Benchmark for MnPtF6 (R-3)

Lattice constant a: calculated: HSE06 5.315 Å | experiment: 5.09 Å
Density: calculated: PBE 5.16 g/cm³; r2SCAN 5.7 g/cm³; r²SCAN+rVV10 5.98 g/cm³; HSE06 5.29 g/cm³; r²SCAN+U 5.71 g/cm³; r²SCAN+U+rVV10 5.96 g/cm³ | experiment: 5.64 g/cm³ (LiSbF6 type, powder)
Lattice constant c: calculated: HSE06 14 Å | experiment: 14.23 Å (LiSbF6 type, powder)
Volume: calculated: r²SCAN+U 13.23 Å³/atom; PBEsol 13.84 Å³/atom; r²SCAN+U+rVV10 12.68 Å³/atom; HSE06 14.28 Å³/atom; PET-OMat-S (machine-learned potential) 14.39 Å³/atom; r2SCAN 13.27 Å³/atom; PBE 14.64 Å³/atom; r²SCAN+rVV10 12.65 Å³/atom; HISS 14.32 Å³/atom | experiment: 13.30 Å³/atom (diffraction)